Calculated properties

We ran HSE06+D3(BJ) on an iridium substitutional on antimony (3-fold site) in stibnite (antimony sulfide) (1 in 24) and found that its calculated maximum bandgap in the neighbourhood of the Fermi energy is 1.669 eV and its calculated electronic gap between occupied and empty levels is 1.669 eV. In the lab, undoped Sb2S3 (Pnma) shows a band gap of 1.78 eV (direct). When Zn7Se5Te2 (space group R3m) is calculated with HSE06, the calculated maximum bandgap in the neighbourhood of the Fermi energy is 1.505 eV and the calculated electronic gap between occupied and empty levels is 1.505 eV. When a bromine substitutional on fluorine (site 3 of 3) in In$_{2}$F$_{3}$ (space group #2) (1 in 18) is calculated with HSE06 (remark: doubtful: it relaxed to a cell whose proportions differ from the given one's by over 8%), the calculated maximum bandgap in the neighbourhood of the Fermi energy is 1.636 eV and the calculated electronic gap between occupied and empty levels is 1.636 eV. When a neutral lithium monovacancy in Rb$_{2}$NaLiTe$_{2}$ (space group #115) (24-atom cell) is calculated with r2SCAN, the calculated maximum bandgap in the neighbourhood of the Fermi energy is 2.672 eV and the calculated electronic gap between occupied and empty levels is 0.000 eV. We ran DD-PBE0 on a neutral indium antisite on the aluminum site (site 2 of 4) in InGaAl4As6 (space group Pm) (24-atom host supercell) and found that its calculated maximum bandgap in the neighbourhood of the Fermi energy is 1.615 eV and its calculated electronic gap between occupied and empty levels is 1.615 eV. When an arsenic substitutional on sulfur in hexagonal lanthanum oxysulfide (under +3% of biaxial strain in the (0001) plane, 16.7% As) is calculated with HSE06 (remark: doubtful: the cells may be in different spin or electronic states, so their differences needn't come from the stated change), the calculated maximum bandgap in the neighbourhood of the Fermi energy is 2.494 eV and the calculated electronic gap between occupied and empty levels is 0.000 eV. When Sb substituting for In in chalcopyrite CuInS2 (space group I-42d) (1 in 8) is calculated with r²SCAN+rVV10, the calculated maximum bandgap in the neighbourhood of the Fermi energy is 0.395 eV and the calculated electronic gap between occupied and empty levels is 0.395 eV. When undoped CuInS2 (chalcopyrite, I-42d) is measured, the band gap is 1.53 eV. We ran r2SCAN on a lead substitutional on lithium in LiNbO3-type LiUO$_{3}$ (1 in 8) and found that its calculated maximum bandgap in the neighbourhood of the Fermi energy is 1.127 eV and its calculated electronic gap between occupied and empty levels is 0.000 eV. When SnSiGe$_{2}$ (space group #21) is calculated with HSE06, the calculated maximum bandgap in the neighbourhood of the Fermi energy is 0.882 eV and the calculated electronic gap between occupied and empty levels is 0.882 eV. When a vanadium substitutional on molybdenum (site 3 of 3) in a sheet of W$_{2}$Mo$_{3}$S$_{2}$Se$_{8}$ (1 in 6) is calculated with HSE06, the calculated maximum bandgap in the neighbourhood of the Fermi energy is 1.349 eV, the calculated electronic gap between occupied and empty levels is 0.201 eV and the largest atomic spin magnetic moment is 0.749 μ_B. We ran HSE06 on Cu substituting for Ge in GeF2 (space group P212121) (1 in 8) and found that its calculated maximum bandgap in the neighbourhood of the Fermi energy is 2.700 eV, its calculated electronic gap between occupied and empty levels is 2.466 eV, its net μ$_{spin}$ per cell is 1 μ_B and its largest atomic spin magnetic moment is 0.801 μ_B. When WAlO4 (space group C2/m) is calculated with HSEsol, the calculated maximum bandgap in the neighbourhood of the Fermi energy is 2.323 eV and the calculated electronic gap between occupied and empty levels is 2.323 eV. When VSe (vanadium monoselenide) (space group #63) is calculated with WC, the calculated maximum bandgap in the neighbourhood of the Fermi energy is 0.391 eV and the calculated electronic gap between occupied and empty levels is 0.391 eV. When Ag$_{2}$InAsTe$_{4}$ (space group #82) is calculated with PBEsol, the calculated maximum bandgap in the neighbourhood of the Fermi energy is 0.513 eV and the calculated electronic gap between occupied and empty levels is 0.513 eV. When Cd substituting for Na in NaAgIn2Te4 (space group I-4) (1 in 4) is calculated with r²SCAN+D3(BJ), the calculated maximum bandgap in the neighbourhood of the Fermi energy is 0.871 eV and the calculated electronic gap between occupied and empty levels is 0.000 eV. We ran HSE06 on Fe substituting for Mn in TiMnO4 (space group I-4m2) (1 in 5) and found that its calculated maximum bandgap in the neighbourhood of the Fermi energy is 1.256 eV, its calculated electronic gap between occupied and empty levels is 1.256 eV, its net μ$_{spin}$ per cell is 16 μ_B and its largest atomic spin magnetic moment is 3.526 μ_B. We ran HSE06 on a rhodium substitutional on copper in delafossite copper gallium oxide (space group #166) (7.69% Rh) (remark: doubtful) and found that its calculated maximum bandgap in the neighbourhood of the Fermi energy is 1.365 eV. As measured, undoped CuGaO2 (R-3m) has a band gap of 2.55 eV (powder, optical absorption). When a cobalt substitutional on silicon (site 2 of 2) in pseudowollastonite-type strontium metasilicate (1 in 6) is calculated with HSE06 (remark: doubtful), the calculated maximum bandgap in the neighbourhood of the Fermi energy is 2.575 eV. When Ga substituting for Si in a sheet of InSiTe3 (1 in 6) is calculated with HISS, the calculated maximum bandgap in the neighbourhood of the Fermi energy is 1.412 eV, the net μ$_{spin}$ per cell is 1 μ_B and the largest atomic spin magnetic moment is 0.124 μ_B. We ran HSE06 on a phosphorus substitutional on tellurium (next to 2 Mg and 2 Zn) in MgZn$_{3}$Se$_{2}$Te$_{2}$ (space group #8) (8.33% P) and found that its calculated maximum bandgap in the neighbourhood of the Fermi energy is 1.375 eV and its calculated electronic gap between occupied and empty levels is 0.000 eV. We ran HSE06 on a tungsten substitutional on bismuth in Bi$_{2}$Ge$_{3}$O$_{9}$ (space group #176) (1 in 4) and found that its calculated maximum bandgap in the neighbourhood of the Fermi energy is 2.054 eV, its calculated electronic gap between occupied and empty levels is 2.027 eV and its net μ$_{spin}$ per cell is 3 μ_B. When a mercury substitutional on zinc in sphalerite zinc selenide (1 in 27) is calculated with r2SCAN, the calculated maximum bandgap in the neighbourhood of the Fermi energy is 1.710 eV and the calculated electronic gap between occupied and empty levels is 1.710 eV. When undoped ZnSe (zincblende, F-43m) is measured, the band gap is 2.7 eV (298 K). We ran mTASK on the neutral oxygen interstitial in NaFeAlH$_{6}$ (space group #149) (72-atom cell) and found that its calculated maximum bandgap in the neighbourhood of the Fermi energy is 2.094 eV and its calculated electronic gap between occupied and empty levels is 0.000 eV. When a niobium substitutional on yttrium in perovskite yttrium scandate (25% Nb) is calculated with r2SCAN, the calculated maximum bandgap in the neighbourhood of the Fermi energy is 3.146 eV and the calculated electronic gap between occupied and empty levels is 0.933 eV. When YScO3 (amorphous) is measured, the band gap is 6.0 eV (film).